Simulation summary

Within DFT (r2SCAN), Al$_3$Sc$_2$Y$_3$O$_{12}$ (Ia$\bar{3}$d) is found to have a ΔE$_f$ of -3.71 eV atom⁻¹.
Within r²SCAN+U, TaV2O6(PO4) (P4/n) is found to have a ΔE$_f$ of -2.58 eV atom⁻¹.
ZnV$_3$B$_8$ (P6/mmm) was studied in DFT (r2SCAN), where its ΔE$_f$ equals -0.48 eV atom⁻¹.
Within r²SCAN+U, CoLiSiO$_4$ (Imma) is found to have a ΔE$_f$ of -2.29 eV atom⁻¹.
Cu$_2$RaO$_4$ (Fmmm) was studied in r²SCAN+U, where its ΔE$_f$ equals -1.38 eV atom⁻¹.
Within DFT (r2SCAN), AuYC (C2/m) is found to have a ΔE$_f$ of -0.52 eV atom⁻¹.
Within r²SCANh, AlLiAs$_2$ (P$\bar{4}$2$_1$m) is found to have a ΔE$_f$ of -0.59 eV atom⁻¹.
BeBi$_2$O$_4$ (Fddd) was studied in B3LYP, where its ΔE$_f$ equals -1.59 eV atom⁻¹.
CuB3SeS3 (C2/m) was studied in DFT (r2SCAN), where its ΔE$_f$ equals -0.35 eV atom⁻¹.
Within r²SCAN+U, Cu8ZnCoTa6O24 (R3) is found to have a ΔE$_f$ of -2.06 eV atom⁻¹.
Within DFT (r2SCAN), AgIr3O8 (C2/m) is found to have a ΔE$_f$ of -0.73 eV atom⁻¹.
Within r²SCAN+rVV10, AgAlSe2 (Pna21) is found to have a ΔE$_f$ of -0.71 eV atom⁻¹.
Within DFT (r2SCAN), ZrN (P6$_3$/mmc) (no spin) is found to have a ΔE$_f$ of -1.96 eV atom⁻¹. In the lab, ZrN (Fm-3m) shows a formation enthalpy of -87 kcal/mol (298 K).
PtLaSb (P6$_3$mc) was studied in DFT (r2SCAN), where its ΔE$_f$ equals -1.34 eV atom⁻¹.
InGe$_2$Se (P3m1) was studied in HSE06+D3, where its ΔE$_f$ equals -0.29 eV atom⁻¹.
Within hybrid DFT (HSE06), GaZn$_2$O$_2$N (P3m1) is found to have a ΔE$_f$ of -1.20 eV atom⁻¹.
Within DFT (PBEsol), La5CuBi3 (P63/mcm) is found to have a ΔE$_f$ of -0.78 eV atom⁻¹.
Sn$_3$AgPt$_2$Zr$_2$Sc (Imm2) was studied in HSEsol, where its ΔE$_f$ equals -0.97 eV atom⁻¹.
Within r²SCAN+U, BiCoRh2O5 (Cmcm) is found to have a ΔE$_f$ of -0.92 eV atom⁻¹.
Within DFT (r2SCAN), FeSi-type CoGe is found to have a ΔE$_f$ of -0.02 eV atom⁻¹.
Within DFT (r2SCAN), BaZnO2 (P3121) is found to have a ΔE$_f$ of -2.26 eV atom⁻¹.
Pt$_3$Se$_4$ (R$\bar{3}$m) was studied in vdW-DF-cx, where its ΔE$_f$ equals -0.33 eV atom⁻¹.
Within r²SCAN+rVV10, BaSn3S4 (Pm) is found to have a ΔE$_f$ of -0.99 eV atom⁻¹.
AlZn$_2$BiAg$_2$Te$_2$O$_{12}$ (I4$_1$/acd) was studied in DFT (r2SCAN), where its ΔE$_f$ equals -1.37 eV atom⁻¹.
Within DFT (PBEsol), Sc$_3$B$_4$Se (R$\bar{3}$m) is found to have a ΔE$_f$ of -1.00 eV atom⁻¹.
Ag$_2$BaS$_2$ (Pnma) was studied in HSE06+D3, where its ΔE$_f$ equals -1.07 eV atom⁻¹.
HgCsSbTe$_3$ (Cc) was studied in DFT (r2SCAN), where its ΔE$_f$ equals -0.52 eV atom⁻¹.
Within DFT (r2SCAN), BePtV$_6$ (Pm$\bar{3}$) is found to have a ΔE$_f$ of -0.27 eV atom⁻¹.
Zn$_4$GeO$_6$ (P3) was studied in hybrid DFT (HSE06), where its ΔE$_f$ equals -1.58 eV atom⁻¹.
Sn$_4$ZnTe$_5$ (P3m1) was studied in r²SCAN+rVV10, where its ΔE$_f$ equals -0.31 eV atom⁻¹.
Pb$_5$Ca (Cmmm) was studied in DFT (r2SCAN), where its ΔE$_f$ equals -0.24 eV atom⁻¹.
CuAu-type BiNa was studied in r²SCAN+rVV10, where its ΔE$_f$ equals -0.39 eV atom⁻¹. Experimentally, it has a formation enthalpy of -63.5 kJ/mol (powder).